Task: estimate the mTASK result for BeZnTeS in Cm, monoclinic.
Answer: computed band gap 2.96 eV

Q: What does HSE06 hybrid DFT give for Hf4VN4 in I4/m?
A: The computed band gap is 0.00 eV.

Q: What does sX-LDA give for CsRbLi2Br4 in Imm2?
A: The computed band gap is 4.92 eV.

Task: estimate the HSE06 hybrid DFT result for Y4Au3Zn(110) surface in P4/mmm, tetragonal (5.0 Å film).
Answer: computed band gap 0.00 eV

Task: estimate the DFT (PBEsol) result for the (110) surface of RuNi4Al5 in P4/m (13.6 Å film).
Answer: computed band gap 0.00 eV

Task: estimate the HSEsol result for IrSn4 in P4/nbm, tetragonal.
Answer: computed band gap 0.00 eV
In experiments on IrSn4 (I41/acd), the band gap is 0 eV (a metal, no gap).

Task: estimate the HSE06 hybrid DFT result for KBaSb(11-20) surface in P63/mmc, hexagonal (11.9 Å film).
Answer: computed band gap 0.63 eV

Q: What does mTASK give for a 2D sheet of AsSeCl in P3m1, trigonal (1 layer)?
A: The computed band gap is 2.35 eV.